Calculated properties

According to DFT-HSE06, a sheet of SbI3 has a theoretical minimum direct energy gap of 2.952 eV.

According to HSE06@PBE, MgCd2ZnTe4 (Cm) (+1.5% shear strain between [100] and [010]) has a theoretical minimum direct energy gap of 1.832 eV.

At the DFT-PBE level, InGaAl2P4 (Pm) (+4.5% shear strain between [001] and [100]) shows a theoretical minimum direct energy gap of 1.304 eV.

According to GW (G₀W₀@PBE), CsRbHfF6 (P3m1, #156) (+3% strain applied along the [11-20] axis) has a theoretical minimum direct energy gap of 10.24 eV.

In experiments on unstrained Cu2O (cuprite, Pn-3m), the band gap is 2.17 eV (single crystal, 1.2 K, optical absorption). At the HSE03 level, cuprite (Cu2O) (ε_biax = +2.4% in the (001) plane, all other strains zero) shows a theoretical minimum direct energy gap of 1.661 eV.

When unstrained BAs (zinc blende, F-43m) is measured, the smallest direct gap is 4.12 eV (300 K, spectroscopic ellipsometry). According to GFN1-xTB (tight binding), w-BAs (biaxial ε∥ = -1%, (0001) plane) has a theoretical minimum direct energy gap of 2.664 eV.

At the DFT (LDA) level, InGaAlN3 (Cm, #8) (+1.2% strain applied along the [100] axis) shows a theoretical minimum direct energy gap of 1.177 eV.

At the DFT-HSE06 level, cubic perovskite PbTiO3 shows a theoretical minimum direct energy gap of 2.711 eV.

According to DFT-PBEsol, Mg4GeSiO8 (F-43m, #216) (using the Mg4PbSiO8 cell parameters) has a theoretical minimum direct energy gap of 3.076 eV.

According to DFT-HSE06, TaVO5 (Pm, #6) has a theoretical minimum direct energy gap of 2.552 eV.

According to HSE06@PBE, β-Y2Si2O7 (+1% strain applied along the [001] axis) has a theoretical minimum direct energy gap of 6.674 eV.

According to r²SCAN+rVV10, WMoSTe3 (P3m1) has a theoretical minimum direct energy gap of 0.860 eV.

At the DFT-PBE level, TiSiO4 (R-3m, #166) (using the HfSiO4 cell parameters) shows a theoretical minimum direct energy gap of 2.480 eV.

According to HSE06@PBE, Na2TaNbO6 (R3, #146) (-0.5% strain applied along the [0001] axis) has a theoretical minimum direct energy gap of 4.542 eV.

As measured, CuAlS2 (I-42d) has a band gap of 3.5 eV (optical absorption and thermoreflectance). According to TASK, chalcopyrite CuAlS2 (I-42d, #122) has a theoretical minimum direct energy gap of 2.755 eV.

In the lab, unstrained Na2MoO4 (Fd-3m) shows an optical gap of 4.57 eV (absorption edge from [F(R)hv]^2 plot, UV-Vis diffuse reflectance). According to PBE0@PBE, Na2MoO4 (Fd-3m, #227) (biaxial ε∥ = +1.5%, (111) plane) has a theoretical minimum direct energy gap of 6.906 eV.